{"formula": "In2Se5", "sg": "No. 87", "xc": "r²SCAN", "volume [Å³ per atom]": 28.1}
{"formula": "PdF4", "sg": "No. 109", "xc": "r²SCAN", "volume [Å³ per atom]": 12.5, "experiment": "PdF4 (Fdd2): volume = 12.57 Å³/atom (diffraction)"}
{"formula": "Mg4Ti2SiGeN8", "sg": "No. 6", "xc": "revTPSS", "volume [Å³ per atom]": 11.9}
{"formula": "Pd2Ag7", "sg": "No. 189", "xc": "GGA-PBEsol", "volume [Å³ per atom]": 16.3}
{"formula": "Cd4Mg3ZnS2Te6", "sg": "No. 8", "xc": "r²SCAN", "volume [Å³ per atom]": 31.0}
{"formula": "CsKSr2Bi2", "sg": "No. 99", "xc": "PET-OMat-S (machine-learned potential)", "volume [Å³ per atom]": 49.4}
{"formula": "Y3RhAgPdGa3", "sg": "No. 174", "xc": "r²SCAN", "volume [Å³ per atom]": 19.8}
{"formula": "SrZnGa2", "sg": "Cmcm", "xc": "GGA-PBEsol", "volume [Å³ per atom]": 20.6}
{"formula": "Mg3La3PdAu2", "sg": "No. 189", "xc": "r²SCAN", "volume [Å³ per atom]": 25.0}
{"formula": "Ta2Mo4BC3", "sg": "Amm2", "xc": "TM", "volume [Å³ per atom]": 11.5}
{"formula": "PbZrO3", "sg": "R3c", "xc": "BEEF-vdW", "volume [Å³ per atom]": 14.9, "experiment": "PbZrO3 (Pbam): volume = 14.25 Å³/atom (300 K, diffraction)"}
{"formula": "Cd2Hg8SeS3Te6", "sg": "No. 6", "xc": "r²SCAN", "volume [Å³ per atom]": 32.0}
{"formula": "Bi2S2Se", "sg": "No. 71", "xc": "GGA-PBEsol", "volume [Å³ per atom]": 29.4}
{"formula": "Ti3Ni", "sg": "No. 194", "xc": "GGA-PBEsol", "volume [Å³ per atom]": 14.6}
{"formula": "UBi2O6", "sg": "No. 164", "xc": "CHGNet 0.3.0 (machine-learned potential)", "volume [Å³ per atom]": 14.4}
{"formula": "AgAuHg2S2", "sg": "No. 2", "xc": "LDA", "remark": "doubtful: it relaxed to a cell whose proportions differ from the given one's by over 8%", "volume [Å³ per atom]": 20.7}
{"formula": "Cs3AgF4", "sg": "No. 71", "xc": "GGA-PBEsol", "volume [Å³ per atom]": 23.6}
{"formula": "Y2Pt3Cu", "sg": "No. 194", "xc": "GGA-PBEsol", "volume [Å³ per atom]": 17.7}
{"formula": "HfMn2O3", "sg": "P-62c", "xc": "r2SCAN+rVV10", "volume [Å³ per atom]": 11.5}
{"formula": "HfV2Ag2", "sg": "No. 63", "xc": "r²SCAN", "volume [Å³ per atom]": 16.7}
{"formula": "CuInSnTe3Se", "sg": "No. 1", "xc": "r²SCAN", "volume [Å³ per atom]": 31.7}
{"formula": "Sr2Pb4O4Br3Cl", "sg": "No. 1", "xc": "r2SCAN+rVV10", "volume [Å³ per atom]": 25.0}
{"formula": "Cd2Zn3S4Se", "sg": "Imm2", "xc": "PET-OMat-S (machine-learned potential)", "volume [Å³ per atom]": 23.1}
{"formula": "Ag2CdSiS3Te", "sg": "No. 8", "xc": "HSE", "volume [Å³ per atom]": 24.5}